Simulation summary

PtCoAl4 (I422) by RPBE => average volume per atom 15.5 A^3/atom
intermetallic NiCu₇ (Fm-3m), -1% biaxial strain in the (001) plane by EAM (force field) => average volume per atom 11.7 A^3/atom
C16 Zr₂Ni (I4/mcm), -0.8% biaxial strain in the (001) plane by MACE-MPA-0 (machine-learned potential) => average volume per atom 18.6 A^3/atom; vs measured: unstrained Zr2Ni (I4/mcm): volume = 18.32 Å³/atom (diffraction)
Y₂InN₃ (yttrium indium nitride) (I4/mmm) by PET-OMat-S (machine-learned potential) => average volume per atom 14.3 A^3/atom
Sn4S3Se4Te (P3m1), -3% uniaxial strain along [0001] by r²SCAN+D3(BJ) => average volume per atom 25.1 A^3/atom
ordered Mg₀.₅Zn₀.₅GeO₃ (R3), +2% biaxial strain in the (0001) plane by MACE-MPA-0 (machine-learned potential) => average volume per atom 10.5 A^3/atom
As1 B2 N1 (P-6m2) by rev-vdW-DF2 => average volume per atom 13.4 A^3/atom
Si3GeSn2 (Imm2), -1.6% uniaxial strain along [001] by GFN1-xTB (tight binding) => average volume per atom 25.4 A^3/atom